Calculated properties

Formula & Space group & Case & Functional & Result & expt. \\
\hline
layered hexagonal MoMgN2 & - & Cd-on-Mg substitution, site fraction 1/8 & GGA-PBEsol & ΔE_sub 4.1 eV & - \\
Zn3Cd3TeS3Se2 & Cm & neutral interstitial Se, 36-atom cell, chemical potentials of the pure elements & GGA-PBEsol & E_f 1.6 eV & - \\
Al2Ga2Sr3 & C2/m & Zn-on-Al substitution, site fraction 1/8 & r²SCAN+rVV10 & ΔE_sub 0.2 eV & - \\
CrLa2O6 & C2/c & (0 0 1) facet, d_slab = 12.0 Å & HISS+SOC & calculated lowest direct bandgap 3.783 eV & bulk CrLa2O6 (C2/c): band gap 2.39 eV (powder, diffuse reflectance absorption edge) \\
PdAl6Ge2 & P31m & neutral Ge vacancy, 27-atom cell, from the pure elements & r²SCAN & E_f 0.4 eV & - \\
wurtzite InSb & P63mc & Pd substituting for In, 5.56% Pd & r²SCAN & cell length a 4.582 Å; c 7.621 Å; average of the 4 shortest interatomic distances from the doping site 2.608 Å; relative variation of the volume per atom -1.701 % & - \\
Sr2CaAu & Cmcm & - & r²SCAN & cell length a 4.228 Å; lattice parameter b 13.93 Å; c 10.50 Å & - \\
alpha-NaSbS2 & - & (0 0 1) facet, d_slab = 14.2 Å & LDA & calculated E_gap 0.7 eV & bulk NaSbS2 (monoclinic, C2/c): band gap 1.73 eV (powder, 300 K, UV-Vis diffuse reflectance) \\
TiRuFeAl & F-43m & - & MACE-MPA-0 (machine-learned potential) & incompressibility 197 GPa & - \\
GaCoTaLi & F-43m & Hf-on-Ta substitution, site fraction 1/8 & LDA & calculated largest spacing between adjacent energy levels near the Fermi level 1.050 eV; calculated HOMO-LUMO energy gap ΔEHL 0.000 eV & - \\
Ba5Sb3 & P6_3/mcm & neutral vacant Sb site, 32-atom simulation cell, Sb-rich chemical potentials & r²SCAN & E_f 3.7 eV & - \\
MoP & P3m1 & - & LDA (VWN) & DOS near EF (about ±0.4 eV) 0.418 states/eV per atom & - \\
PdLaMg & P-62m & (10-10) facet, d_slab = 19.8 Å & PET-MAD-S 1.6 (machine-learned potential) & surface energy 1.1 J/m^2 & - \\
ZrLiSe2 & P-3m1 & (10-10) facet, d_slab = 9.6 Å & r²SCAN & DOS near EF (about ±0.2 eV) 0.319 states/eV per atom & - \\
InCa5 & P4/mmm & neutral interstitial In, 24-atom supercell & GGA-PBEsol & DOS near EF (about ±0.4 eV) 0.985 states/eV per atom & - \\
CuNbTe2 & P2_1/m & (0 1 0) facet, d_slab = 5.7 Å & GGA-PBEsol & CBM depth below vacuum 4.3 eV & - \\
Sn3Cu8 & C2/m & - & r²SCAN+rVV10 & DOS near EF (about ±0.4 eV) 0.283 states/eV per atom & - \\
vacancy-ordered double perovskite TiK2Cl6 & Fm-3m & - & r²SCAN & atomic volume 26 Å3/atom & volume 26.08 Å³/atom (diffraction) \\
BiAu2Pd2 & - & film with its surfaces parallel to the (100) planes, film thickness ~14 Å, plane indexed on the ordered lattice, Pt replacing the outermost Au atoms & HSE06 & calculated E_gap 0.0 eV & - \\
Zn4P2BrCl & I-4 & - & GGA-PBEsol & theoretical density 4.120 g/cm3; mean distance to the closest neighbouring atom 2.355 Å; cell length a 5.568 Å; c 11.41 Å; average distance from Br to its 4 nearest neighbors 2.651 Å; average distance from Cl to its 4 nearest neighbors 2.594 Å & - \\
Zn2AuZr & Cmcm & - & r²SCAN & atomic volume 17 Å3/atom & - \\
Ni4Ta3 & I4/mmm & (1 0 0) facet, d_slab = 4.7 Å & SOGGA & DOS near EF (about ±0.2 eV) 1.255 states/eV per atom & - \\
Sc4AsTe3 & I4/mmm & - & vdW-DF3-opt2 & DOS near EF (about ±0.2 eV) 0.550 states/eV per atom & - \\
Zr10AlSn5 & C2/m & close pair & GGA-PBEsol & DOS near EF (about ±0.4 eV) 0.627 states/eV per atom; binding energy Eb of the defect pair (negative for attraction) -0.001 eV & - \\